formula; space group; system; functional; result; experiment
Zr3Ru2Pt; P4/mmm, tetragonal; -; PBEsol+DMFT; "largest persistent d-electron local moment in the paramagnet 0.072 μ_B; maximum instantaneous local moment of a d shell 1.485 μ_B; quasi-particle mass in units of the bare band mass 1.042"; -
orthorhombic WP2; -; under +3.6% shear between [100] and [001]; AM05; calculated electronic band gap 0.0 eV; unstrained WP2 (Cmc21): band gap 0 eV (a metal, no gap)
Ta2Co5NiAl4; I4/mmm, tetragonal; -; PET-OMat-S (machine-learned potential); bulk modulus B 183 GPa; -
RuCo4Ga3; P4/mmm, tetragonal; -; DFT-PBEsol; "density of states within about 0.2 eV of the Fermi energy 0.819 states/eV per atom; spin polarization P close to the Fermi level -1.07 %; largest on-site spin moment 0.472 μ_B"; -